r2SCAN+rVV10 run on O6Sb2Zn (space group P42/mnm, No. 136) finished: theoretical minimum direct band gap = 1.72 eV [observed: band gap 3.35 eV (powder, UV-vis diffuse reflectance)]
HISS run on CsBiGeS4 (space group P21/c), on the r2SCAN+rVV10 structure finished: theoretical minimum direct band gap = 3.08 eV
G0W0@r2SCAN, plus r2SCAN's shift by spin-orbit coupling run on cooperite (PtS), at the r²SCAN equilibrium geometry finished: theoretical minimum direct band gap = 1.37 eV [observed: optical gap 0.8 eV (tetragonal, B17, polycrystal)]
optB88-vdW run on orthorhombic S2Si (space group Ibam, No. 72) finished: theoretical minimum direct band gap = 2.92 eV
HSE06 hybrid DFT run on rhombohedral Br3CsGe (space group R3m, No. 160) finished: theoretical minimum direct band gap = 2.23 eV
B3LYP run on monoclinic GaTe (space group C2/m, No. 12) (remark: it relaxed far from the starting structure) finished: theoretical minimum direct band gap = 2.42 eV [observed: band gap 1.66 eV (298 K)]
r2SCAN0 run on orthorhombic Sb2Se3 (space group Pnma, No. 62), at the r2SCAN+rVV10 geometry finished: theoretical minimum direct band gap = 2.13 eV [observed: smallest direct gap 1.17 eV (orthorhombic, 298 K)]
DFT (PBE) run on TeI4 (space group I41/amd) finished: theoretical minimum direct band gap = 1.81 eV
revPBE+D3 run on chalcopyrite CdGeP2 (space group I-42d, No. 122) finished: theoretical minimum direct band gap = 1.05 eV [observed: band gap 1.72 eV (chalcopyrite, 300 K, direct, undoped)]
DD-r2SCANH with spin-orbit coupling run on I6TeTl2 (space group P21/c, No. 14), at the r2SCAN+rVV10 geometry finished: theoretical minimum direct band gap = 2.18 eV [observed: optical gap 1.47 eV (optical)]
HSE06 hybrid DFT run on AlNdO3 perovskite (space group R-3c, No. 167) (remark: 4f levels left out) finished: theoretical minimum direct band gap = 5.87 eV
DFT (PBE) run on KAg2SbS3 (space group P-1) finished: theoretical minimum direct band gap = 1.67 eV